Calculated properties

## Ba5As3O in I4/mcm
DFT-r2SCAN results
magnetic moment: 0.00 μB/atom

## Cu2MgSnS4 in I-4
r2SCAN+rVV10 results
magnetic moment: 0.00 μB/atom

## Li4Pd3 in #139
vdW-DF-cx results
magnetic moment: 0.00 μB/atom

## Ag3NbTe4 in P-43m
r2SCAN+rVV10 results
magnetic moment: 0.00 μB/atom

## MnNiSi in P63/mmc
DFT-r2SCAN results
magnetic moment: 0.00 μB/atom
expt.: MnNiSi (Pnma): saturation moment per atom = 0.8733 μB (saturation magnetization)

## ZrAl3-type MnPd3
DFT-r2SCAN results
magnetic moment: 0.00 μB/atom

## Ru2CuAl3 in #65
DFT-r2SCAN results
magnetic moment: 0.00 μB/atom

## Sc5Mo2C7 in Cmmm
DFT-r2SCAN results
magnetic moment: 0.00 μB/atom

## CdI2-type HfS2
r2SCAN+rVV10 results
magnetic moment: 0.00 μB/atom

## ordered Mg0.5Cd0.5S in #31
r2SCAN+rVV10 results
magnetic moment: 0.00 μB/atom

## ordered Hg0.25Zn0.75Te in #121
r2SCAN+rVV10 results
magnetic moment: 0.00 μB/atom

## CdAlBiTe in #31
DFT-r2SCAN results
magnetic moment: 0.00 μB/atom

## CaCu4As2 in #166
rev-vdW-DF2 results
magnetic moment: 0.00 μB/atom

## Lu3Mg2CrS8 in R-3m
DFT-r2SCAN results
magnetic moment: 0.00 μB/atom

## BaIrO4 in #2
DFT-r2SCAN results
remark: the magnetic order is undecided
magnetic moment: 0.00 μB/atom

## Pt5Ag7 in #164
vdW-DF3-opt2 results
magnetic moment: 0.00 μB/atom

## KCu4Sb2 in #166
DFT-r2SCAN results
magnetic moment: 0.00 μB/atom

## GeS in Cmcm
r2SCAN+rVV10 results
magnetic moment: 0.00 μB/atom

## BaInAs in #62
r2SCAN+rVV10 results
magnetic moment: 0.00 μB/atom

## CaCuSF in #129
r2SCAN+rVV10 results
magnetic moment: 0.00 μB/atom

## rocksalt InP
DFT-r2SCAN results
magnetic moment: 0.00 μB/atom

## alpha-Sm2S3 in #62
DFT-r2SCAN results
remark: 4f moments left out
magnetic moment: 0.00 μB/atom

## TbPt2Cu3 in #191
DFT-r2SCAN results
remark: 4f moments left out
magnetic moment: 0.00 μB/atom

## WNiB2 in #38
DFT-r2SCAN results
magnetic moment: 0.00 μB/atom

## monoclinic Ni3(AsO4)2
r2SCAN+U results
magnetic moment: 0.00 μB/atom

## CdInSbTe in #160
HSEsol results
magnetic moment: 0.00 μB/atom

## Li2Pd2Si in #139
r2SCAN+rVV10 results
magnetic moment: 0.00 μB/atom

## HfGeTe3 in #62
r2SCAN+D4 results
magnetic moment: 0.00 μB/atom

## PbBiS2F in #129
optB86b-vdW results
magnetic moment: 0.00 μB/atom

## Ag2HgGeS4 in #82
r2SCAN+rVV10 results
magnetic moment: 0.00 μB/atom

## Ba5SiI4 in #87
DFT-r2SCAN results
magnetic moment: 0.00 μB/atom

## AgAsS in #62
DFT-r2SCAN results
magnetic moment: 0.00 μB/atom